Computed values

Within PBE+D3(BJ), AlBNAs [#160] is found to have a theoretical band-gap energy of 0.32 eV. Ta<sub>5</sub>NbN<sub>6</sub> [#8] (under biaxial strain of +1% in the (010) plane) was studied in revTPSS, where its theoretical band-gap energy equals 0.00 eV. Na<sub>4</sub>CdTl<sub>3</sub> [#115] was studied in r²SCAN+D3(BJ), where its theoretical band-gap energy equals 0.00 eV. NaAuC2N2 [R-3] (at 2.5 GPa) was studied in optB88-vdW, where its theoretical band-gap energy equals 1.00 eV. xenotime yttrium orthophosphate [#141] was studied in PBEsol, where its theoretical band-gap energy equals 5.80 eV. In experiments on YPO4 (I41/amd), the optical gap is 8.55 eV (powder, 7 K, exciton peak in VUV luminescence excitation spectrum). WMoS3Se [P3m1] was studied in PBE0@PBE, where its theoretical band-gap energy equals 1.86 eV. WCrSi<sub>4</sub> [#65] (under biaxial strain of +1.6% in the (001) plane) was studied in r2SCAN, where its theoretical band-gap energy equals 0.00 eV. Within r²SCANh, Cd<sub>2</sub>Zn<sub>2</sub>S<sub>3</sub>Se [#160] (uniaxial strain ε = +3% along [0001]) is found to have a theoretical band-gap energy of 1.30 eV. Within r2SCAN, Au<sub>2</sub>ZnSiS<sub>4</sub> [#121] is found to have a theoretical band-gap energy of 0.77 eV. tantalum mononitride (TaN) [#194] (cell parameters taken from TcN) was studied in WC, where its theoretical band-gap energy equals 0.00 eV. When unstrained TaN (ε, hexagonal B35) is measured, the band gap is 0 eV (a metal, no gap). SnSiO4 [Cmmm] was studied in HSE06, where its theoretical band-gap energy equals 3.59 eV. Within PBE+D3(BJ), Mo<sub>2</sub>S<sub>3</sub>Se [#160] (under biaxial strain of -1% in the (0001) plane) is found to have a theoretical band-gap energy of 0.72 eV. In experiments on Mo2S3Se (alloy, P63/mmc), the optical gap is 1.79 eV (1 layer, photoluminescence).